Simulation summary

Q: What does DFT (LDA) give for Ti [Fm-3m]?
A: The density of states within about 0.2 eV of the Fermi level is 1.588 states/eV per atom, the mean Fermi velocity is 3.771 10⁵ m/s and the energy relative to the P6/mmm structure is 75.50 meV/atom.

Q: What does PBE0 give for Bi1 Fe1 La1 O6 Sc1 [R3] (+1.5% uniaxial strain along [0001]) (remark: not the ground state)?
A: The largest spin moment on one atom is 3.975 μB.

Q: What does DFT-PBE give for N5 Ta1 V4 [P-6m2] (remark: doubtful: it includes the strain energy of another functional's geometry)?
A: The formation energy is -1.33 eV/atom.

Task: estimate the DFT-r2SCAN result for 2H-tungsten(IV) selenide (+3% shear strain between [1-100] and [0001]).
Answer: theoretical smallest direct gap 1.687 eV
Experimentally, unstrained WSe2 (P63/mmc) has a smallest direct gap of 1.69 eV (0 K, reflectance of the A exciton).

Task: estimate the DFT-PBEsol result for lithium metatantalate (LiTaO3) [P4/mbm].
Answer: density 6.984 g/cm³, mean distance to the nearest neighbour 2.045 Å, lattice constant a 5.359 Å, lattice constant c 3.906 Å and shortest distance from Ta to another atom 1.953 Å
Experiment gives LiTaO3 (R3c) a density of 7.428 g/cm³ (stoichiometric composition).

Task: estimate the PET-MAD-S 1.6 (machine-learned potential) result for C2 Nb1 Zr1 [R-3m].
Answer: formation energy -0.89 eV/atom

Task: estimate the DFT-PBEsol result for O5 Ta1 V1 [I4mm] (on the lattice of TaNbO5) (remark: doubtful: the gap is so narrow that the bands may be crossed or inverted).
Answer: theoretical smallest direct gap 0.034 eV

Task: estimate the DFT (LDA) result for Al4 Mo3 Ti3 [Amm2] (+2.25% shear strain between [001] and [100]).
Answer: density of states within about 0.2 eV of the Fermi level 0.428 states/eV per atom, energy relative to the unstrained cell 3.125 meV/atom and shear stress 2.965 GPa

Task: estimate the r²SCAN+rVV10 result for Al1 B1 In1 N3 [P3m1] (remark: doubtful: the cell is unstable against strain in DFT).
Answer: elastic constant C11 -35.50 GPa, elastic constant C12 454.0 GPa, elastic constant C13 110.6 GPa, elastic constant C33 541.9 GPa and elastic constant C44 57.14 GPa

Task: estimate the SevenNet-0+D3(BJ) (machine-learned potential) result for pilsenite (Bi4Te3) [R-3m] (-1.5% biaxial strain in the (0001) plane).
Answer: energy relative to the unstrained cell 1.804 meV/atom and mean in-plane stress, positive in tension -0.601 GPa

Q: What does DFT (LDA) give for Al1 N3 Sc1 Y1 [Cm] (+2% uniaxial strain along [010]) (remark: doubtful: the gap is so narrow that the bands may be inverted)?
A: The hole mass (harmonic mean over directions) is 0.417 m_e.

Task: estimate the PET-OMat-S+D3(BJ) (machine-learned potential) result for S4 Sn1 Ti1 [P-3m1].
Answer: volume 20.5 Å³/atom

Q: What does GFN1-xTB (tight binding) give for B2 N1 P1 [Amm2] (at 1 GPa) (remark: doubtful)?
A: The hole mass (harmonic mean over directions) is 0.549 m_e.

Q: What does DFT-r2SCAN give for Si3C [P-4m2]?
A: The density of states within about 0.2 eV of the Fermi level is 0.085 states/eV per atom.

Q: What does GFN1-xTB (tight binding) give for TaMo3S8 [Imm2] (+0.5% uniaxial strain along [010])?
A: The theoretical band gap is 0.00 eV.

Q: What does LAK give for NbTi3O8 [C2/m]?
A: The theoretical band gap is 0.00 eV.